Calculated properties

- HYSe2 [R3m, rhombohedral]: PET-OMat-S (machine-learned potential) volume 26 Å³/atom
- downeyite (SeO2), -2% biaxial strain in the (001) plane: rVV10 volume 15 Å³/atom [experiment: unstrained SeO2 (P42/mbc): volume 14.58 Å³/atom (139 K, diffraction)]
- Al5InAs6 [P-31m, trigonal], -2% uniaxial strain along [1-100]: HSE03 volume 19 Å³/atom
- CsYIn2I4Br2 [P1], +1% uniaxial strain along [001]: LDA (remark: doubtful: it relaxed to a cell whose proportions differ from the given one's by over 8%) volume 40 Å³/atom
- ordered YCo2Si0.5Ge0.5As [Amm2, orthorhombic]: PET-OMat-S (machine-learned potential) volume 16 Å³/atom
- zinc-blende GaSb [F-43m, cubic]: SOGGA volume 28 Å³/atom
- Zn2Ni3As [R-3m, rhombohedral]: LDA volume 12 Å³/atom
- In2GeTe4 [C2/m, monoclinic]: MACE-MPA-0 (machine-learned potential) volume 31 Å³/atom
- AuCrO2 [Cmcm, orthorhombic]: PBEsol volume 12 Å³/atom
- Sr2NiZnN [P4/mmm, tetragonal]: LDA volume 20 Å³/atom
- CoPt3Al4 [R3, rhombohedral]: PBEsol volume 14 Å³/atom
- anatase (TiO2): LDA volume 11 Å³/atom [experiment: volume 12.01 Å³/atom (diffraction)]